DFT results

BaYCuCoO5 (space group P4/mmm) by r2SCAN+rVV10 -> magnetization M 0.04 μ_B/atom
quaternary Heusler CoFeMnSi by r2SCAN -> magnetization M 1.00 μ_B/atom [lab value: saturation moment per atom = 1.012 μB (5 K, SQUID magnetometry)]
Fe2KS3 (space group #63) by PBE -> magnetization M 0.00 μ_B/atom
LiCoIn2 (space group Fm-3m) by r2SCAN -> magnetization M 0.00 μ_B/atom
RhGe3AsP2 (space group #8) by r2SCAN -> magnetization M 0.00 μ_B/atom
Ba3Fe2O6 (space group Imm2) by r2SCAN -> magnetization M 0.00 μ_B/atom
K2SiO3 (space group C2/m) by r2SCAN+rVV10 -> magnetization M 0.00 μ_B/atom
Tl3SbS3 (space group #160) by PBE -> magnetization M 0.00 μ_B/atom
ilmenite-type SnMgO3 (space group #148) by vdW-DF-cx -> magnetization M 0.00 μ_B/atom
Tl2Hg2Ba (space group #136) by r2SCAN -> magnetization M 0.00 μ_B/atom
Al2Zr2C3 (space group #166) by r2SCAN -> magnetization M 0.00 μ_B/atom
Cu2MnO4 (space group Cmmm) by r2SCAN -> magnetization M 0.14 μ_B/atom